DFT results

- cubic MnWV₄ intermetallic [F-43m]: PBEsol+DMFT calculated band gap 0.00 eV
- trigonal Ru₃IrNi₂ intermetallic [P3m1]: HSE elastic constant C44 105.0 GPa, Poisson's ratio (Hill average) 0.298, longitudinal speed of sound in a polycrystal 6.038 km/s, transverse speed of sound in a polycrystal 3.237 km/s, elastic Debye temperature 462.4 K
- Li2H6SO3 [Amm2]: rVV10 volume 9.2 Å³ per atom
- tetragonal InB₃N₄ [P-4m2]: BLYP calculated band gap 1.78 eV
- rhombohedral PdNi₂Ge₄ (palladium nickel germanide) [R-3m], (0001) in-plane biaxial strain of +4.5%, no out-of-plane cell relaxation: PET-OMat-S (machine-learned potential) lowest optical phonon at the zone centre (negative if imaginary) 55.42 cm⁻¹
- tetragonal FeIr₂Rh intermetallic [I-4m2]: HISS (remark: without LO-TO splitting) highest zone-center phonon 229 cm⁻¹
- tetragonal HfMn₃P₂ (hafnium manganese phosphide) [I4mm], cell parameters taken from HfTi₃P₂: GGA-PBEsol density of states within about 0.2 eV of the Fermi level 0.568 states/eV per atom, spin polarisation near the Fermi level 1.68 %, largest spin moment on one atom 3.415 μB
- monoclinic Ta₂O₅ (tantalum oxide) [C2/m]: HSE06+D3(BJ) volume 13.6 Å³ per atom; vs experimental value: Ta2O5 (Pmmm): volume = 12.73 Å³/atom (diffraction)
- Na2MnSnS4 [I-4], +2% biaxial strain in the (001) plane: HSE calculated band gap 2.97 eV; vs experimental value: unstrained NaSn0.5Mn0.5S2 (alloy, trigonal, R-3m): band gap = 0.7 eV
- tetragonal Cu₃In intermetallic [I4/mmm]: r²SCAN volume 13.8 Å³ per atom
- triclinic Ti₄AlSb (titanium aluminum antimonide) [P-1]: HISS calculated band gap 0.00 eV
- hexagonal GdCuO₂ (gadolinium copper oxide) [P6₃/mmc], biaxial ε∥ = -3%, (0001) plane: MACE-MPA-0 (machine-learned potential) (remark: without LO-TO splitting) highest zone-center phonon 701 cm⁻¹
- Ir4Ga3Zn [P4/mmm]: GGA-PBEsol elastic constant C33 361.6 GPa, elastic constant C44 94.95 GPa, Poisson's ratio (Hill average) 0.327, longitudinal speed of sound in a polycrystal 4.836 km/s, transverse speed of sound in a polycrystal 2.450 km/s, elastic Debye temperature 342.3 K
- BiSbAlS4Cl [Cm]: rVV10 bulk modulus 36 GPa
- Sr2YAgSe4 [P2/m]: GGA-PBEsol transverse speed of sound in a polycrystal 2.153 km/s, elastic Debye temperature 241.1 K
- tetragonal Rb₂CdF₄ (rubidium cadmium fluoride) [I4/mmm], biaxial ε∥ = +0.8%, (001) plane: r²SCAN lattice constant a 4.446 Å, lattice constant c 13.83 Å, density 4.367 g/cm³, mean distance to the nearest neighbour 2.356 Å, shortest distance from Cd to its first shell of neighbours 2.201 Å, longest distance from Cd to its first shell of neighbours 2.223 Å; vs experimental value: unstrained Rb2CdF4 (K2NiF4 type, I4/mmm): a = 4.414, c = 13.98 Å
- orthorhombic ZrSe₅ (zirconium selenide) [Cmcm]: LDA (remark: without LO-TO splitting) highest zone-center phonon 307 cm⁻¹
- cubic Ni₃Sb (nickel antimonide) [Pm-3m]: r²SCAN density 9.829 g/cm³, mean distance to the nearest neighbour 2.611 Å, lattice constant a 3.692 Å, mean distance from the Sb site to its 12 nearest neighbours 2.611 Å
- Cd3SnSe4 [I-42m]: PET-OMat-S (machine-learned potential) formation energy -0.50 eV per atom
- Fe2SiGe [P4/mmm]: vdW-DF3-opt1 bulk modulus 229 GPa
- rhombohedral GaAl₃N₄ (gallium aluminum nitride) [R-3m]: WC calculated band gap 3.09 eV; vs experimental value: Al0.75Ga0.25N (alloy, wurtzite, P63mc): band gap = 5.25 eV (film, 300 K, deep-UV photoluminescence)
- SrLu2S2H4 [I4/mmm]: SevenNet-0 (machine-learned potential) lowest optical phonon at the zone centre (negative if imaginary) 55.11 cm⁻¹
- VNiIrPt [Pmmm]: r²SCAN density of states within about 0.2 eV of the Fermi level 0.766 states/eV per atom, mean Fermi velocity 3.519 10⁵ m/s, spin polarisation near the Fermi level 15.59 %, largest spin moment on one atom 0.871 μB
- ilmenite-type LiNbO₃, biaxial ε∥ = -2%, (11-20) plane: optB88-vdW calculated smallest direct gap 3.725 eV; vs experimental value: unstrained LiNbO3 (R3c): smallest direct gap = 4.12 eV (optical absorption)